Simulation summary

As measured, NbI5 (P-1) has a volume of 37.95 Å³/atom (diffraction).
Task: estimate the r2SCAN0 result for niobium(V) iodide (NbI5) in P-1, #2.
Answer: atomic volume 42.0 Å3/atom

Q: What does GLLB-SC give for wolframite indium orthotantalate (on the r2SCAN structure)?
A: The calculated band gap is 6.30 eV.

Experiment gives K2O2 (Cmce) a = 6.736, b = 7.001, c = 6.479 Å (diffraction, on the paper's own axes).
Task: estimate the r2SCANh result for dipotassium peroxide (K2O2) in Cmce, #64.
Answer: a-axis lattice constant 6.670 angstrom, length of lattice vector b 6.950 angstrom and cell parameter along the c axis 6.444 angstrom

Experiment gives Tl3AsSe3 (R3m) a = 9.87, c = 7.094 Å (single crystal, single-crystal X-ray diffraction).
Task: estimate the BLYP result for Tl3AsSe3 in R3m (remark: it relaxed far from the starting structure).
Answer: a-axis lattice constant 10.609 angstrom and cell parameter along the c axis 8.747 angstrom

As measured, EuB6 (Pm-3m) has a bulk modulus of 139 GPa (powder, 295 K, synchrotron X-ray diffraction to 30 GPa in neon).
Task: estimate the LDA result for europium hexaboride (EuB6) in Pm-3m, #221.
Answer: K_0 167 GPa

In the lab, BP (F-43m) shows a formation enthalpy of -27.6 kcal/mol (cubic, 298 K).
Task: estimate the BEEF-vdW result for zincblende boron monophosphide in F-43m, #216.
Answer: ΔH_f -0.44 eV atom⁻¹

Task: estimate the r2SCAN+rVV10 result for HgIn2Se4 in I-4.
Answer: cohesive energy 2.98 eV atom⁻¹

Experiment gives Sb2S3 (Pnma) a band gap of 1.7 eV (orthorhombic, 300 K).
Q: What does HSE06, corrected for spin-orbit coupling give for stibnite diantimony trisulfide in Pnma, #62?
A: The calculated band gap is 1.88 eV.

Task: estimate the revPBE result for iron(II) pyroborate (Fe2B2O5) in P-1, #2 (remark: in its own antiferromagnetic order).
Answer: magnetic moment per atom 0.00 μB per atom

Experiment gives Ba2YInTe5 (Cmc21) a band gap of 1.36 eV (powder, diffuse reflectance).
Q: What does PBEsol with its own U and V give for Ba2YInTe5 in Cmc21 (on the r2SCAN+rVV10 structure)?
A: The calculated band gap is 0.68 eV.

Task: estimate the r2SCAN result for AlB2-type magnesium diboride in P6/mmm, #191.
Answer: elastic constant C33 282 GPa, elastic constant C44 75.3 GPa and elastic constant C66 197 GPa

Task: estimate the r2SCAN+D4 result for A15 V3Ga in Pm-3n.
Answer: ΔH_f -0.25 eV atom⁻¹

In experiments on Bi7O5F11 (C2), the band gap is 4.05 eV (UV-vis diffuse reflectance).
Task: estimate the PBE0 result for Bi7O5F11 in C2, #5 (remark: it relaxed far from the starting structure).
Answer: calculated direct gap E_g^dir 6.07 eV

Q: What does optB86b-vdW give for α-NiS in P63/mmc?
A: The magnetic moment per atom is 0.00 μB per atom.

As measured, BiTeCl (P63mc) has a band gap of 0.7 eV (polar hexagonal layered, optical spectroscopy).
Q: What does B3LYP give for bismuth tellurium chloride (BiTeCl) in P63mc, #186 (on the r2SCAN+rVV10 structure)?
A: The calculated band gap is 2.19 eV.

Q: What does HSE06+D3 give for Mg3Al2Si3O12 garnet (remark: without LO-TO splitting)?
A: The highest Γ-point phonon frequency is 1095 1/cm.